[rigid-ion Morse (force field)] titanium orthosilicate (P2), +1.5% (100) biaxial strain: volume per atom = 16.0 Å3/atom
[PBE+D3(BJ)] ZrGeTe4 (Cmc21), [001] axis strained uniaxially by -1.2%: volume per atom = 27.9 Å3/atom [measured: unstrained ZrGeTe4 (Cmc21): volume = 29.04 Å³/atom (150 K, diffraction)]
[MACE-MPA-0 (machine-learned potential)] ruthenium iridium oxide Ru3IrO8 (C2/m), +1.5% (001) biaxial strain: volume per atom = 11.1 Å3/atom
[MACE-MPA-0 (machine-learned potential)] ordered Hf0.75Zr0.25N (Cmmm): volume per atom = 11.8 Å3/atom
[PET-OMat-S (machine-learned potential)] VFe2Al intermetallic (Fm-3m): volume per atom = 11.6 Å3/atom
[PBE] ordered Ba2ZnAs0.5P0.5Bi (Cm), -1.5% (001) biaxial strain: volume per atom = 33.6 Å3/atom
[PBEsol] ordered Mg0.25Zn0.75O (P3m1), +0.5% (11-20) biaxial strain: volume per atom = 11.9 Å3/atom
[MACE-MPA-0 (machine-learned potential)] cesium copper iodide CsCuI3 (C2221): volume per atom = 42.3 Å3/atom
[PBE+D3(BJ)] niobium tungsten molybdenum sulfide NbW2MoS8 (Pmm2), -2% (010) biaxial strain: volume per atom = 17.0 Å3/atom
[PET-OMat-S (machine-learned potential)] barium titanate (P63/mmc): volume per atom = 15.2 Å3/atom [measured: BaTiO3 (R3m): volume = 12.83 Å³/atom (diffraction)]
[LDA] Bi2Zn3S2Cl8 (C2/m): volume per atom = 21.8 Å3/atom
[SevenNet-l3i5+D3(BJ) (machine-learned potential)] ordered In0.5Ga0.5AlO3 (R3), +1% (0001) biaxial strain: volume per atom = 10.0 Å3/atom
[PBEsol] ordered Ga0.25Al0.75N (P-4m2), -2.4% (110) biaxial strain: volume per atom = 10.4 Å3/atom
[LDA] ordered ScGa0.5Al0.5O3 (P-6m2): volume per atom = 10.4 Å3/atom
[PBEsol] LaCuOS (P4/nmm), -1% biaxial strain in the (001) plane: volume per atom = 16.1 Å3/atom [measured: unstrained LaCuOS (P4/nmm): volume = 17.00 Å³/atom (diffraction)]
[r2SCAN+D3(BJ)] ReWS2Se2 (P-6m2): volume per atom = 18.8 Å3/atom
[r2SCAN] Zr3HfC3N (R3m), +2.4% (0001) biaxial strain: volume per atom = 13.1 Å3/atom
[PET-OMat-S (machine-learned potential)] ordered Ga0.5Al0.5As0.5Sb0.5 (R3m): volume per atom = 26.7 Å3/atom
[PBEsol] GeGa2Te4 (R-3m): volume per atom = 25.8 Å3/atom
[PBEsol] zirconium tin selenide ZrSnSe4 (Imma): volume per atom = 26.6 Å3/atom
[PBE] ordered Sc0.8Al0.2N (R-3m), [11-20] axis strained uniaxially by -1%: volume per atom = 10.9 Å3/atom
[PBEsol] lutetium iridium cobalt carbide Lu2IrCoC2 (Pmmm): volume per atom = 14.5 Å3/atom
[PBEsol] ZrTi2Ni2Si3 (Pm): volume per atom = 14.3 Å3/atom
[rev-vdW-DF2] MoNbS3Se (P3m1), -2.4% (10-10) biaxial strain: volume per atom = 18.4 Å3/atom